Simulation summary

We ran DFT (PBEsol) on Hf$_{3}$N$_{4}$ (hafnium(IV) nitride) (Fd$\bar{3}$m, no. 227) and found that its frequency of the lowest Γ-point optical mode (negative values denote imaginary frequencies) is 63.30 1/cm and its birefringence n$_{∥}$ − n$_{⊥}$ relative to the optic axis is 0.000.
We ran SevenNet-0 (machine-learned potential) on Mn3RhN (Pm-3m) and found that its E$_{f}$ is -0.24 eV atom⁻¹.
We ran RPBE on Fe2Co3Cu3 (P-4m2) and found that its D(E) averaged from about 0.2 eV below to about 0.2 eV above E$_{F}$ is 0.682 states/eV per atom, its spin polarization near the Fermi level is -53.83 % and its largest on-site spin moment is 2.724 μB.
When Al3 Ir1 (P6$_{3}$/mmc, no. 194) is calculated with rSCAN, the D(E) averaged from about 0.2 eV below to about 0.2 eV above E$_{F}$ is 0.209 states/eV per atom.
We ran HSE06@PBE on AlBN2 (R3m) (+1% uniaxial strain along [0001]) and found that its calculated min. direct gap is 5.319 eV.
When Nb1 O4 V1 (Cmmm, no. 65) (+2% biaxial strain parallel to (010)) is calculated with DFT (PBE), the D(E) averaged from about 0.2 eV below to about 0.2 eV above E$_{F}$ is 0.588 states/eV per atom, the spin polarization near the Fermi level is 85.81 % and the largest on-site spin moment is 1.578 μB.
When Al1 As2 In3 N2 (Pm, no. 6) (ε_[100] = -2.25%, uniaxial) is calculated with PBE+D3(BJ), the average volume per atom is 19.1 Å³/atom.
We ran SevenNet-l3i5 (machine-learned potential) on Ruddlesden–Popper Sr$_{3}$Ir$_{2}$O$_{7}$ (Ccce, no. 68) and found that its average volume per atom is 13.7 Å³/atom.
When La2PbTiO6 (R-3) is calculated with r²SCAN0, the calculated min. direct gap is 4.162 eV.
When Al2 Ga1 N4 Sc1 (P4mm, no. 99) (ε_[100] = -1%, uniaxial) is calculated with PET-OMat-S (machine-learned potential), the average volume per atom is 9.6 Å³/atom.
When GaP (gallium(III) phosphide) (+2% biaxial strain parallel to (110)) is calculated with DFT (PBEsol), the frequency of the lowest Γ-point optical mode (negative values denote imaginary frequencies) is 336.7 1/cm.
We ran HSE06@PBE on rhombohedral LN (R3c, no. 161) and found that its calculated band-gap energy is 5.52 eV. Experimentally, it has an optical gap of 3.81 eV (optical absorption).
We ran PBE+SOC on Al1 Ga1 P2 (Pmc2$_{1}$, no. 26) (+3.38% [010]/[001] shear strain) and found that its hole conductivity effective mass (directional harmonic mean) is 0.348 mₑ.
When Mg2 S1 Se1 (P3m1, no. 156) is calculated with DFT (PBE), the calculated min. direct gap is 2.757 eV.
We ran HSE06@PBE on vacancy-ordered double perovskite cesium hexaiodoplatinate (+1.6% biaxial strain parallel to (111)) and found that its calculated band-gap energy is 1.32 eV. As measured, unstrained Cs2PtI6 (Fm-3m) has an optical gap of 1.3 eV (powder, UV-vis-NIR with integrating sphere).
When FeB (iron monoboride) (Cmcm, no. 63) is calculated with DFT-LDA, the magnetization M is 0.53 Bohr magnetons per atom. Experiment gives FeB (Pnma) a saturation moment per atom of 0.549 μB (powder, magnetometry).
When GaAl2P3 (C222) (-2% biaxial strain in the (010) plane) is calculated with GFN1-xTB (tight binding), the average volume per atom is 21.3 Å³/atom.
We ran optB88-vdW on Pb3 S2 Se1 (Immm, no. 71) (ε_[100] = -1.5%, uniaxial) and found that its average volume per atom is 28.4 Å³/atom.
We ran MACE-MPA-0 (machine-learned potential) on Ni (Fm-3m) (+0.8% uniaxial strain along [001]) and found that its E$_{strain}$ is 0.340 meV atom⁻¹ and its uniaxial stress (tension positive) is 1.262 GPa.
When Si2 Ta1 Ti1 (Immm, no. 71) (+2% biaxial strain parallel to (010)) is calculated with DFT (PBE), the a-axis length is 3.642 Å, the b is 4.466 Å, the c lattice constant is 7.671 Å, the crystallographic density D$_{x}$ is 7.585 g/cm3, the mean nearest-neighbour distance is 2.634 Å and the shortest Si–X distance (X in the first shell) is 2.622 Å.
We ran r²SCAN+rVV10 on Br2 P1 Pb1 Sc1 (P$\bar{6}$m2, no. 187) (under 4.5 GPa) (remark: without LO-TO splitting) and found that its highest Γ-point phonon frequency is 449 1/cm.
We ran DFT (PBEsol) on O4 Ta1 Ti1 (P$\bar{4}$2$_{1}$m, no. 113) (-0.75% biaxial strain parallel to (001)) and found that its D(E) averaged from about 0.4 eV below to about 0.4 eV above E$_{F}$ is 0.525 states/eV per atom, its spin polarization near the Fermi level is 41.92 %, its largest on-site spin moment is 0.515 μB, its E$_{strain}$ is 1.570 meV atom⁻¹ and its mean in-plane normal stress in the tension-positive convention is -2.792 GPa.
When Ba2SrTi3O9 (Amm2) is calculated with DFT (PBEsol), the electron effective mass m* is 0.64 mₑ.
We ran r2SCAN meta-GGA on C1 Hf2 N2 Zr1 (Imm2, no. 44) and found that its E$_{f}$ is -1.77 eV atom⁻¹.
When Ge1 Ir1 Ni1 Si1 (Pmn2$_{1}$, no. 31) (cell parameters taken from IrPtGeSi) is calculated with DFT (PBE), the D(E) averaged from about 0.2 eV below to about 0.2 eV above E$_{F}$ is 0.233 states/eV per atom.
We ran GW (G₀W₀@PBE) on cubic lanthanum aluminum oxide (ε_[110] = +1%, uniaxial) and found that its calculated min. direct gap is 4.808 eV. In experiments on unstrained LaAlO3 (R-3c), the band gap is 5.6 eV (single crystal, optical measurement).
When Hf1 O8 Ti3 (P2/m, no. 10) is calculated with DFT (PBE), the average volume per atom is 11.2 Å³/atom.
When rutile titania (P4$_{2}$/mnm, no. 136) (+3% biaxial strain parallel to (100)) is calculated with PET-MAD-S 1.6 (machine-learned potential), the E$_{strain}$ is 18.80 meV atom⁻¹ and the mean in-plane normal stress in the tension-positive convention is 9.819 GPa.
When ZnC2Se2 (Pc) is calculated with PET-OMAD-S (machine-learned potential), the Voigt–Reuss–Hill shear modulus is 40.01 GPa and the Hill Young's modulus E$_{H}$ is 100.4 GPa.
When MgZnO2 (I-42d) is calculated with DFT-LDA, the energy per atom referenced to the Cmmm atomic arrangement is -3.590 meV atom⁻¹.
We ran DFT (PBE) on C1 Ge1 Sn2 (P$\bar{4}$m2, no. 115) and found that its average volume per atom is 22.6 Å³/atom.
When Al1 B3 N4 (Imm2, no. 44) (under 1.5 GPa) is calculated with r²SCAN+D3(BJ), the longest B bond length in the first coordination shell is 1.507 Å and the (V − V$_{0}$)/V$_{0}$ is -3.929 %.